GGA-PBEsol run on (110) bcc molybdenum surface, 17.9 Å slab finished: calculated band gap = 0.00 eV; vs expt.: bulk Mo (Im-3m): band gap 0 eV (a metal, no gap)
PBE+D3(BJ) run on Ru₂Br₃I₃ (Amm2) (remark: doubtful) finished: density of states within about 0.4 eV of the Fermi level = 0.637 states/eV per atom
PET-OMat-S (machine-learned potential) run on Ge₂Sc₂SeTe₄ (Cm) finished: volume = 28.8 Å³/atom
SevenNet-0 (machine-learned potential) run on Al₃GaAs₄ (Pm), neutral vacancy on the Al sublattice (site 3 of 6), vs. pure elements, 32 atoms/cell finished: defect formation energy = 2.44 eV
r²SCAN run on NbTaP₂ (Cm), Ti-for-Ta substitution (site 2 of 2), x_Ti = 25% finished: lattice constant a = 11.88 Å, lattice constant b = 3.327 Å, lattice constant c = 6.662 Å, mean distance from the doped site to its 6 nearest neighbours = 2.519 Å, change in volume per atom = -0.263 %
GGA-PBE run on (001) rocksalt hafnium(IV) carbide surface (Fm-3m), 6.9 Å slab finished: work function = 3.64 eV; vs expt.: HfC (Fm-3m): work function 3.47 eV (298 K)
r²SCAN run on alpha-PbO2-type germanium(IV) oxide finished: lattice constant a = 4.318 Å, lattice constant b = 5.332 Å, lattice constant c = 4.780 Å, density = 6.315 g/cm³, mean distance to the nearest neighbour = 1.869 Å, shortest distance between two atoms = 1.869 Å; vs expt.: GeO2 (phase not stated): density 4.25 g/cm³
LDA run on Cu₂SeTe (Pmm2), two-dimensional crystal, 3 monolayers (remark: doubtful) finished: work function = 5.42 eV